Q: What does DFT-LDA give for La2RuMnO6 (space group Fm-3m)?
A: The bulk modulus B is 215 GPa.

Task: estimate the PET-OMat-S (machine-learned potential) result for IrNiRuSi6 (space group Imm2, orthorhombic).
Answer: bulk modulus B 161 GPa

Q: What does GGA-PBE give for Ge2Si2Sn (space group R3m, rhombohedral)?
A: The bulk modulus B is 61 GPa.

Task: estimate the GGA-PBE result for FeSi-type RuSi.
Answer: bulk modulus B 208 GPa

Task: estimate the revPBE result for fcc Ag.
Answer: bulk modulus B 79 GPa
Experiment gives it a bulk modulus of 103.8 GPa (300 K, adiabatic).

Task: estimate the GGA-PBEsol result for CuTlSSe (space group Pmm2).
Answer: bulk modulus B 62 GPa

Task: estimate the GGA-PBEsol result for SrVBi2 (space group I4/mmm).
Answer: bulk modulus B 40 GPa

Q: What does GGA-PBEsol give for Li2O2Pd (space group Immm, orthorhombic)?
A: The bulk modulus B is 100 GPa.

Q: What does GGA-PBEsol give for Ca3Sr (space group Pm-3m)?
A: The bulk modulus B is 16 GPa.

Task: estimate the GGA-PBEsol result for CNTaZr (space group P4/mmm, tetragonal).
Answer: bulk modulus B 297 GPa

Task: estimate the PET-OMat-S+D3(BJ) (machine-learned potential) result for K2MgMnF6 (space group C2/m).
Answer: bulk modulus B 56 GPa

Task: estimate the PBE+D3(BJ) result for AlB3N3P (space group Pmm2, orthorhombic).
Answer: bulk modulus B 104 GPa

Q: What does r2SCAN+SOC give for antifluorite Mg2Sn (space group Fm-3m, cubic)?
A: The bulk modulus B is 46 GPa.
As measured, it has a bulk modulus of 41.66 GPa (298 K, adiabatic).

Q: What does SevenNet-0 (machine-learned potential) give for rock-salt HfN (space group Fm-3m)?
A: The bulk modulus B is 280 GPa.
When it is measured, the bulk modulus is 306 GPa (rock salt).

Q: What does MACE-MPA-0 (machine-learned potential) give for CoMnSn2 (space group P6/mmm, hexagonal)?
A: The bulk modulus B is 99 GPa.

Task: estimate the MACE-MPA-0 (machine-learned potential) result for TaV6N7 (space group R-3).
Answer: bulk modulus B 222 GPa

Task: estimate the MACE-MPA-0 (machine-learned potential) result for CdS3Se3Zn5 (space group P3m1, trigonal).
Answer: bulk modulus B 58 GPa

Task: estimate the PBE+D3(BJ) result for cubic Cl3CsPb (space group Pm-3m, cubic).
Answer: bulk modulus B 24 GPa
In experiments on Cl3CsPb (Pm-3m), the bulk modulus is 20.5 GPa (cubic perovskite, single crystal, 323 K, adiabatic, Hill average from single-crystal elastic constants, ultrasonic pulse).

Task: estimate the PBE+D3(BJ) result for In2AlAs3 (space group I-4m2).
Answer: bulk modulus B 59 GPa

Task: estimate the GGA-PBE result for Sn2W (space group P6222, hexagonal).
Answer: bulk modulus B 130 GPa

Task: estimate the rSCAN result for Ge4Se3S (space group Pm-3m).
Answer: bulk modulus B 64 GPa

Task: estimate the r²SCAN result for Sn (space group Pm-3m, cubic).
Answer: bulk modulus B 54 GPa
As measured, Sn (β, I41/amd) has a bulk modulus of 58.2 GPa (293 K).

Task: estimate the r²SCAN result for AgBiO2 (space group R-3m).
Answer: bulk modulus B 99 GPa

Task: estimate the DFT-LDA result for PbSTeZn (space group R3m, rhombohedral) (remark: doubtful: it relaxed to a cell whose proportions differ from the given one's by over 8%).
Answer: bulk modulus B 66 GPa

Q: What does GGA-PBEsol give for InAl2P2As (space group I-4m2)?
A: The bulk modulus B is 75 GPa.

Q: What does PET-OMat-S (machine-learned potential) give for Al3P2As (space group Cc)?
A: The bulk modulus B is 77 GPa.

Task: estimate the MEAM (force field) result for Co2Fe4Mn (space group Fmm2, orthorhombic).
Answer: bulk modulus B 186 GPa

Task: estimate the PET-OMat-S (machine-learned potential) result for CrNiP2 (space group P-3m1).
Answer: bulk modulus B 160 GPa

Task: estimate the GGA-PBEsol result for L10 NiPt.
Answer: bulk modulus B 249 GPa

Q: What does GGA-PBE give for Mg3O2Se (space group P-3m1, trigonal)?
A: The bulk modulus B is 102 GPa.

Q: What does MACE-MPA-0 (machine-learned potential) give for B6Nd (space group Pm-3m, cubic)?
A: The bulk modulus B is 200 GPa.
Measurements on it find a bulk modulus of 205 GPa (200 K, from elastic constants).

Task: estimate the PBE+D3(BJ) result for BiAsSeTe2 (space group R3m).
Answer: bulk modulus B 42 GPa